Simulation summary

ilmenite-type MnSnO3, pressure: 5 GPa by revPBE => max. atomic spin moment m_s 4.530 Bohr magnetons
TaCrTe4 (No. 65) by DFT-HSE06 => max. atomic spin moment m_s 3.205 Bohr magnetons
Re2Se4Cl5 (P1) by r²SCAN+rVV10 => max. atomic spin moment m_s 0.936 Bohr magnetons
AlVC2 (P3m1), -2% uniaxial strain along [0001] by DFT-PBEsol => max. atomic spin moment m_s 0.306 Bohr magnetons, strain energy 3.426 meV atom⁻¹, uniaxial stress σ (positive in tension) -5.299 GPa
CrSnTe3, sheet by HSE03 => max. atomic spin moment m_s 3.370 Bohr magnetons
MnCuO2 (No. 12), applied [001]–[010] shear of +1.8% by DFT-HSE06 (remark: not the ground state) => max. atomic spin moment m_s 3.352 Bohr magnetons; vs experimental value: unstrained MnCuO2 (C2/m): ordered moment = 3.03 μB (for Mn, 4 K, neutron powder diffraction)
MnPO3, 2D sheet by DFT-r2SCAN (remark: not the ground state) => max. atomic spin moment m_s 4.287 Bohr magnetons
TaVO4 (Pmn21), on the lattice of TaNbO4 by DFT-PBEsol (remark: doubtful) => max. atomic spin moment m_s 1.354 Bohr magnetons